DFT results

1. ordered Si$_{0.75}$Ge$_{0.25}$O$_2$ (space group C2): PBE+SOC theoretical lowest direct bandgap 4.830 eV
2. RbKSn2O3 (space group R-3m): GLLB-SC theoretical lowest direct bandgap 2.249 eV
3. cubic BAs, +3.38% shear strain between [110] and [001]: HSE06 theoretical lowest direct bandgap 3.708 eV; vs expt.: unstrained BAs (zinc blende, F-43m): smallest direct gap = 4.12 eV (300 K, spectroscopic ellipsometry)
4. InGa3Sb4 (space group Amm2), at 2 GPa: r2SCAN+rVV10 theoretical lowest direct bandgap 0.155 eV; vs expt.: Ga0.75In0.25Sb (alloy, F-43m) at ambient pressure: band gap = 0.5 eV (polycrystal, 300 K, electrical and optical)
5. ordered Ge$_{1.5}$Si$_{1.5}$N$_4$ (space group Cc), +3% biaxial strain in the (010) plane: HSE06@PBE theoretical lowest direct bandgap 4.327 eV
6. AgSbSn$_2$O$_6$ (space group R3): TPSS theoretical lowest direct bandgap 1.744 eV
7. AlAsO$_4$ (space group P3$_1$21): PBE0@PBE theoretical lowest direct bandgap 6.846 eV
8. Ta$_2$LiNaO$_6$ (space group Cmmm): HSE06@PBE theoretical lowest direct bandgap 4.612 eV
9. ordered Hf$_{0.25}$Ti$_{0.75}$O$_2$ (space group C2/m): HSE06 theoretical lowest direct bandgap 3.430 eV
10. Ca$_2$NH (space group P-3m1), on the lattice of Ca2NF: HSE06 theoretical lowest direct bandgap 2.763 eV
11. InSe (space group I4/mcm), -1% uniaxial strain along [001]: LAK theoretical lowest direct bandgap 0.454 eV; vs expt.: unstrained InSe (layered): smallest direct gap = 1.42 eV (optical)
12. Na4SSe (space group Amm2), on the lattice of Ag4SSe: HSE03 theoretical lowest direct bandgap 2.474 eV